Calculated properties

When LuTaO4 (P2/c) is measured, the volume is 11.92 Å³/atom (diffraction). When LuTaO4 (space group P21) is calculated with SevenNet-0+D3(BJ) (machine-learned potential), the V/N is 11.5 Å3/atom.

When Ba3Mn2Se8 (space group R-3m) is calculated with DFT (PBEsol), the net magnetization is 0.31 Bohr magnetons per atom.

When Fe4Co3Pd (space group Cmmm) is calculated with DFT (PBE), the DOS within ~0.2 eV of EF is 0.992 states/eV per atom, the spin polarization near the Fermi level is -71.03 % and the maximum atom-resolved spin moment is 2.825 Bohr magnetons.

Experiment gives AlN (P63mc) a band gap of 6.28 eV. We ran r2SCAN meta-GGA on wurtzite AlN (space group P6_3mc) and found that its theoretical band gap Eg is 4.86 eV.

When Ni2CuSn (space group Amm2) is calculated with PET-OMat-S (machine-learned potential), the B0 is 148 GPa.

When Al5N3As2 (space group I-4m2) is calculated with PET-OMat-S (machine-learned potential), the Voigt–Reuss–Hill shear modulus is 49.56 GPa, the Hill-averaged Young's modulus is 130.6 GPa, the single-crystal elastic constant C11 is 167.5 GPa, the single-crystal elastic constant C12 is 89.19 GPa, the single-crystal elastic constant C13 is 102.0 GPa and the single-crystal elastic constant C33 is 149.9 GPa.

We ran SevenNet-0 (machine-learned potential) on RuCoAl2 (space group P4/mmm) and found that its B0 is 194 GPa.

When VW2CN2 (space group P3m1) (at 2 GPa) is calculated with DFT (PBEsol), the DOS within ~0.4 eV of EF is 0.543 states/eV per atom.

When Cs2BaPbCl6 (space group P4/mmm) is calculated with PBEsol+D3, the heat of formation is -2.19 eV per atom.

When Cs2O (space group R-3m) is calculated with DFT (PBE) (remark: without LO-TO splitting), the highest phonon wavenumber at q = 0 (without LO–TO splitting) is 272 cm⁻¹.

When Au9HgSn2 (space group C2) (+3% biaxial strain in the (001) plane, other dimensions held) is calculated with r2SCAN meta-GGA, the avg. NN distance rNN is 2.888 Å, the min. Sn–1NN distance is 2.870 Å and the d_max from Sn to its first coordination shell is 3.467 Å.

When Zr2Pt3Se10 (space group P-3m1) is calculated with PBE+D3(BJ), the DOS within ~0.4 eV of EF is 0.200 states/eV per atom.